Calculated properties

Task: estimate the r2SCAN result for Co1 Fe3 Nb2 (P63/mmc).
Answer: E_f -0.04 eV/atom

When MgGeN2 (Pna21) is measured, the band gap is 4.28 eV (film, optical transmittance).
Task: estimate the DD-r²SCANH with spin-orbit coupling result for orthorhombic magnesium germanium nitride (Pna21).
Answer: computed band gap 4.95 eV

Q: What does HSE06 give for Be1 Hg1 N4 Si2 (I-4)?
A: The computed minimum direct band gap is 3.94 eV.

Task: estimate the r2SCAN result for Nb4CuSi (P4/mcc).
Answer: lowest principal value of ρe-ph at 300 K from r2SCAN with any correction for spin-orbit interaction 45.54 μΩ·cm